Simulation summary

| compound | symmetry | system | theory | remark | result | observed |
|---|---|---|---|---|---|---|
| Al2PSb | P-4m2 | at 2 GPa | PBE0@PBE | - | computed band gap 1.77 eV | - |
| Mo2Ti | I4/mmm | - | PET-OMAD-S (machine-learned potential) | - | shear modulus (Hill average) 65.15 GPa; Young's modulus (Hill average) 175.5 GPa; elastic constant C11 318.7 GPa; elastic constant C12 131.2 GPa; elastic constant C13 132.5 GPa; elastic constant C33 290.8 GPa | - |
| rock-salt NaBr | Fm-3m | +2% uniaxial strain along [001] | PBEsol | without LO-TO splitting | highest zone-center phonon frequency 142 cm⁻¹ | NaBr (Fm-3m): highest zone-centre phonon 135 cm⁻¹ (film, far-infrared transmission) |
| L10 ZnPt | P4/mmm | at 2.5 GPa | PBEsol | - | bulk modulus 217 GPa | - |
| ordered MoSb0.5P0.5 | P-6m2 | keeping the Mo2AsP lattice | r2SCAN | - | resistivity from phonons at 300 K (in the basal plane) 17.96 μΩ cm; resistivity from phonons at 300 K (along c) 10.47 μΩ cm; electron-phonon coupling constant λ 0.327; electrons' mean free path at 300 K 7.674 nm | - |
| InTe | Fm-3m | at 8 GPa | PW91 | - | volume 26.9 Å³ per atom | InTe (Fm-3m) at ambient pressure: volume 29.22 Å³/atom (diffraction) |
| Ge3Si | P3m1 | -4.5% biaxial strain in the (0001) plane | Tersoff (force field) | - | volume 20.5 Å³ per atom | - |
| NbAlC | P4/nmm | - | r2SCAN | - | density of states within about 0.2 eV of the Fermi level 0.434 states/eV per atom | - |
| ordered Cd0.25Zn0.75Se | Cm | - | HSE06@PBE | - | computed smallest direct gap 1.986 eV | Cd0.25Zn0.75Se (alloy, F-43m): band gap 2.46 eV (film, 15 K, photoluminescence) |
| cubic InP | F-43m | +2% biaxial (111) strain at constant perpendicular cell length | PET-OMat-S (machine-learned potential) | - | energy relative to the unstrained cell 9.130 meV/atom; mean in-plane stress, positive in tension 2.623 GPa | - |
| V2LuYO8 | I-4m2 | - | HSE06 | - | computed band gap 4.46 eV | - |
| ordered In0.5Al0.5P | P-4m2 | keeping the GaAlP2 lattice | PBEsol | - | mean distance to the nearest neighbour 2.328 Å; mean distance from the In site to its 4 nearest neighbours 2.437 Å | - |
| Ruddlesden-Popper SnBa2O4 | - | -0.8% strain applied along the [001] axis | PBEsol | - | volume 16.2 Å³ per atom | unstrained SnBa2O4 (I4/mmm): volume 16.17 Å³/atom (diffraction) |
| Zn2CaP2 | P-3m1 | -3% strain applied along the [0001] axis | RPBE+D3 | - | volume 18.9 Å³ per atom | unstrained Zn2CaP2 (P-3m1): volume 19.31 Å³/atom (diffraction) |
| zinc-blende SiC | - | +1% strain applied along the [001] axis | GFN1-xTB (tight binding) | - | volume 11.3 Å³ per atom | unstrained SiC (F-43m): volume 10.35 Å³/atom (diffraction) |
| PbCdO3 | R-3c | - | r2SCAN | - | volume 14.6 Å³ per atom | - |
| ordered Hf0.5Zr0.5C | P4/mmm | 1/1 superlattice | PBE | - | volume 12.8 Å³ per atom | - |
| GaCaSiH | P3m1 | - | PBEsol | - | lattice constant a 4.053 Å; lattice constant c 4.615 Å; density 3.513 g/cm³; shortest distance from Ca to its first shell of neighbours 2.358 Å; longest distance from Ca to its first shell of neighbours 2.358 Å | a = 4.091, c = 4.763 Å (diffraction) |
| tetragonal rutile SnO2 | - | initial symmetry Pnnm | PBEsol | - | density 6.846 g/cm³; mean distance to the nearest neighbour 2.066 Å; lattice constant a 4.770 Å; lattice constant c 3.213 Å; shortest distance from Sn to another atom 2.066 Å | density 6950 kg/m³ (tetragonal, 293 K), a = 4.74, c = 3.19 Å (rutile) |
| ordered Al0.5Ga0.5Sb | P-4m2 | - | LDA | - | energy of mixing from GaSb and AlSb in the F-43m structure 4.463 meV/atom | - |
| gamma AlTi | - | at 20 GPa | EAM (force field) | without LO-TO splitting | highest zone-center phonon frequency 380 cm⁻¹ | - |
| BN | F-43m | - | PBEsol | - | computed smallest direct gap 8.800 eV | BN (hexagonal (layered), P63/mmc): smallest direct gap 6.42 eV (film, 300 K, photocurrent excitation spectroscopy) |
| ordered Zn0.75Hg0.25Se | P-43m | - | PET-OMAD-S (machine-learned potential) | - | shear modulus (Hill average) 24.16 GPa; Young's modulus (Hill average) 63.79 GPa; highest zone-centre vibration of the computed cell 210.2 cm⁻¹; energy of mixing from ZnSe and HgSe in the F-43m structure 12.45 meV/atom; Poisson's ratio (Hill average) 0.320; longitudinal speed of sound in a polycrystal 3.836 km/s | - |
| α-KHF2 | - | at 16 GPa | PBEsol | - | volume 10.1 Å³ per atom | KHF2 (I4/mcm) at ambient pressure: volume 13.68 Å³/atom (diffraction) |